Computed values

CaCdMg4Cu4 (No. 2) by PET-OMat-S (machine-learned potential) → V/N 19.4 Å^3/atom
YRu3AlSn (No. 194) by r²SCAN → V/N 18.2 Å^3/atom
Ce3Ni2B2N3 (No. 139), biaxially strained by -0.5% in the (001) plane by GGA-PBEsol → V/N 12.4 Å^3/atom [observed: unstrained Ce3Ni2B2N3 (I4/mmm): volume = 13.01 Å³/atom (diffraction)]
NbMo (No. 65) by MACE-MPA-0 (machine-learned potential) → V/N 16.8 Å^3/atom
CrAu3 (No. 221), biaxially strained by -1% in the (001) plane by PET-OMat-S (machine-learned potential) → V/N 17.3 Å^3/atom
Hg7Se5Te2 (No. 160), biaxially strained by -0.75% in the (0001) plane by r²SCAN → V/N 31.1 Å^3/atom
MgHg2S3 (No. 9), -1.2% strain applied along the [010] axis by r²SCAN → V/N 24.8 Å^3/atom
Na3WO4 (I-42m) by GGA-PBEsol → V/N 15.5 Å^3/atom
CoAu5In2Bi2 (No. 156) by PET-OMat-S (machine-learned potential) → V/N 22.4 Å^3/atom
Ti2CSb (No. 194) by AM05 → V/N 14.6 Å^3/atom
Pt by r²SCAN → V/N 15.4 Å^3/atom [observed: volume = 15.08 Å³/atom (diffraction)]
Au3Bi3Te5Se (No. 8) by PET-OMAD-S (machine-learned potential) (remark: doubtful: the cells may differ in a second way, such as a distortion that only some of them made, so their differences needn't come from the stated change) → V/N 29.1 Å^3/atom
Bi4Ge3O12 (No. 139), +1.5% strain applied along the [110] axis by rev-vdW-DF2 → V/N 12.2 Å^3/atom [observed: unstrained Bi4Ge3O12 (I-43d): volume = 15.34 Å³/atom (diffraction)]
ZnAl4As4S (No. 160) by SG4 → V/N 22.1 Å^3/atom
SiGeC2 (No. 156), at a pressure of 2 GPa by GFN1-xTB (tight binding) → V/N 11.7 Å^3/atom
Mg3N2 (No. 164), biaxially strained by -3% in the (11-20) plane by HSE06 → V/N 10.9 Å^3/atom
Sn2GeS6 (R-3) by vdW-DF-C09 → V/N 21.1 Å^3/atom
MnMoP2 (No. 194) by r²SCAN (remark: doubtful) → V/N 13.8 Å^3/atom
RbVOCl4 (No. 5) by rev-vdW-DF2 → V/N 24.2 Å^3/atom
In6AlP3As4 (No. 160) by GGA-PBEsol → V/N 21.0 Å^3/atom
MgAg2SnTe3Se (No. 40) by GGA-PBEsol → V/N 31.1 Å^3/atom
NiAgIr3 (No. 8) by PET-OMat-S (machine-learned potential) → V/N 14.4 Å^3/atom
Cd2Ti2SnO8 (No. 12) by r²SCAN+rVV10 → V/N 12.4 Å^3/atom
TaSiGe (No. 151) by mBEEF → V/N 14.8 Å^3/atom